Computed values

r2SCAN meta-GGA gives Y-124 (Cmmm) a V/N of 13.4 Å³ per atom. As measured, Ba2YCu4O8 (Cmmm) has a volume of 13.42 Å³/atom (11 K, diffraction).
r2SCAN meta-GGA predicts that As1 Li1 O6 Te1 (P-31c) has a V/N of 11.1 Å³ per atom.
HSE06 hybrid DFT gives YAlO3 (Pnma) a V/N of 10.1 Å³ per atom. In the lab, YAlO3 (P63/mmc) shows a volume of 12.34 Å³/atom (diffraction).
r2SCAN+rVV10 gives Li₂Pt₂Sn intermetallic (P-3m1) a V/N of 18.0 Å³ per atom.
r2SCANh gives the cadmium aluminum bismuth telluride CdAlBiTe (Pmn2₁) a V/N of 33.3 Å³ per atom.
rev-vdW-DF2 gives Bi1 S4 Te1 (P2/m) a V/N of 24.6 Å³ per atom.
r2SCAN meta-GGA predicts that Ba1 O4 Sr1 (C2/m) has a V/N of 15.6 Å³ per atom.
r2SCAN+rVV10 predicts that MgCd4O5 (I-4) has a V/N of 15.1 Å³ per atom.
r2SCAN meta-GGA predicts that the lithium manganese tin oxide Li₂MnSnO₄ (Pc) has a V/N of 12.2 Å³ per atom.
r2SCAN meta-GGA predicts that As1 P3 Si2 Zn2 (C2) has a V/N of 19.5 Å³ per atom.
r2SCAN+U predicts that Cl1 Cr1 La1 O4 (P2₁/c) has a V/N of 16.9 Å³ per atom.
r2SCAN meta-GGA gives the lanthanum ruthenium rhodium boride La₂RuRh₄B₄ (Fmmm) a V/N of 14.2 Å³ per atom.
r2SCAN meta-GGA gives Sb5 Se1 (Cm) a V/N of 29.5 Å³ per atom.
r2SCAN+rVV10 gives C4N6 (Cmce) a V/N of 13.3 Å³ per atom. Experimentally, it has a volume of 14.21 Å³/atom (150 K, diffraction).
r2SCAN meta-GGA predicts that Fe₄Al₃ intermetallic (C2/m) has a V/N of 12.5 Å³ per atom.
r2SCAN meta-GGA gives the manganese ruthenium gallium germanide Mn₂Ru₄GaGe (R-3m) a V/N of 13.3 Å³ per atom.